Calculated properties

| Compound | Symmetry | System | measured | Theory | Remark | Result |
|---|---|---|---|---|---|---|
| rock-salt YAs | Fm-3m | - | volume = 24.21 Å³/atom (diffraction) | DFT (PBEsol) | - | cell volume per atom 23.8 Å^3/atom |
| Ge<sub>7</sub>Si<sub>5</sub> | P3m1 | (10-10) in-plane biaxial strain of +1.5% | - | r2SCAN meta-GGA | - | cell volume per atom 22.1 Å^3/atom |
| tetragonal cesium superoxide | I4/mmm | - | - | DFT-LDA | - | calculated E<sub>g</sub> 0.00 eV |
| Mo<sub>3</sub>WS<sub>3</sub>Se<sub>5</sub> | P3m1 | (0001) in-plane biaxial strain of -1.5% | - | PET-MAD-S 1.6+D3(BJ) (machine-learned potential) | - | cell volume per atom 19.1 Å^3/atom |
| chromium(II) bromide | P-3m1 | under 3 GPa pressure | - | HSE06 hybrid DFT | - | highest spin moment of any atom 3.693 μB |
| CoTi | Pm-3m | - | - | RPBE | doubtful | total magnetic moment per atom 0.44 Bohr magnetons per atom |
| alpha-quartz silica | - | +2% axial strain in the [0001] direction | SiO2 (amorphous): electron mass = 0.5 m_e (film, tunnelling effective mass, thermally grown thin oxide, Fowler-Nordheim tunnelling) | DFT (PBEsol) | - | electron effective mass m* 1.85 m_e |
| SrSe | Fm-3m | +3.6% shear strain between [001] and [110] | - | PBE+D3(BJ) | doubtful | electron effective mass m* 0.37 m_e |
| Mo<sub>2</sub>TaCN<sub>2</sub> | P-6m2 | - | - | DFT (PBEsol) | - | C<sub>33</sub> 860.6 GPa; C<sub>44</sub> 221.7 GPa; directionally averaged bare plasma frequency 4.333 eV; in-plane Drude plasma frequency 4.310 eV; intraband plasma frequency ω<sub>p</sub> (E ∥ c) 4.378 eV; orientation-averaged ρλ product 13.07 10⁻¹⁶ Ω m² |
| CuAu<sub>4</sub> | R-3m | - | - | PET-MAD-S 1.6 (machine-learned potential) | - | formation enthalpy 0.00 eV per atom |
| MoTa<sub>2</sub>Si<sub>6</sub> | C222 | - | - | DFT (PBEsol) | - | calculated density 8.268 g/cm³; average nearest-neighbor distance 2.547 Å; a 4.693 Å; lattice constant b 8.215 Å; c-axis lattice parameter 6.526 Å; mean bond length between the Mo site and its 10 nearest neighbours 2.657 Å |
| Ga₄TeSeS₂ | P3m1 | - | - | HSE06@PBE | - | calculated E<sub>g</sub> 1.05 eV |
| NiCoNbSi<sub>2</sub> | I-4m2 | - | - | PET-OMat-S (machine-learned potential) | - | compression modulus 193 GPa |
| ordered Mg<sub>0.25</sub>Zn<sub>0.75</sub>Te | Amm2 | - | Mg0.25Zn0.75Te (alloy, F-43m): band gap = 2.4 eV (UV-vis-NIR transmittance) | HSE06 hybrid DFT | - | calculated E<sub>g</sub>^dir 2.154 eV |
| BST50 | Cm | -1.5% axial strain in the [010] direction | - | rigid-ion Morse (force field) | doubtful | cell volume per atom 12.4 Å^3/atom |
| HfSiC<sub>2</sub> | P3m1 | - | - | PBEsol+SOC | - | calculated E<sub>g</sub> 0.98 eV |